Simulation summary

LaNiZnSi in Cmmm, (100) surface, 8.3 Å film by MACE-MPA-0 (machine-learned potential) -> surface energy γ 1.1 J m-2
BN in P-6m2, 2D sheet, 4 ML by vdW-DF-cx -> calculated smallest valence-to-conduction band gap at the same k-point 4.179 eV; vs experiment: BN (hexagonal (h-BN), P63/mmc): smallest direct gap = 6.45 eV (film, doped, 300 K, photocurrent excitation spectroscopy)
HfSnS2Se2 in Pm, 2D sheet, 1 ML by optB88-vdW -> cleavage energy 0.3 J m-2
Li2ZrTeO6 in R3, mercury at the lithium position (site 1 of 2), 1 out of 8 by r²SCAN -> lattice parameter a 5.251 Å, cell parameter along the c axis 14.01 Å, average bond length at the dopant site (3 nearest neighbors) 2.177 Å, relative change in mean atomic volume 4.428 %
(100) GeSi5 surface in I-4m2, d_slab = 3.9 Å, hydrogen termination by BLYP -> calculated smallest valence-to-conduction band gap at the same k-point 2.257 eV
LiZnP (lithium zinc phosphide) in F-43m, neutral phosphorus-on-zinc antisite, 24-atom supercell by r²SCAN -> calculated highest occupied to lowest unoccupied eigenvalue gap 0.000 eV
Sn3N4 (tin nitride) in P31c, bismuth at the tin position (site 1 of 2), 1 out of 12 by DFT-LDA (remark: doubtful) -> total spin moment ms of the cell 0.379 μB, maximum spin magnetic moment on a single atom 0.095 μB
ordered GeSe0.5S0.5, 2D sheet by GGA-PBEsol -> electron affinity (EA) 3.5 eV
InCl in Cmcm, (001) surface, 20.3 Å film by HSE06@PBE -> electron affinity (EA) 3.2 eV
(001) ordered Ge0.5Si0.5O2 surface in P-42_1m, 11.2 Å thick film by DFT-LDA -> ionisation energy 6.8 eV
BeCl2 (beryllium chloride) in C2/c, oxygen at the chlorine position, 1 out of 20 by r2SCAN+D3(BJ) -> lattice parameter a 7.253 Å, b 9.790 Å, cell parameter along the c axis 5.116 Å, average bond length at the dopant site (2 nearest neighbors) 1.596 Å, relative change in mean atomic volume -1.029 %
FeCoPt2 in Pmmm, (110) surface, 6.5 Å film by GGA-PBEsol -> vacuum work function 5.3 eV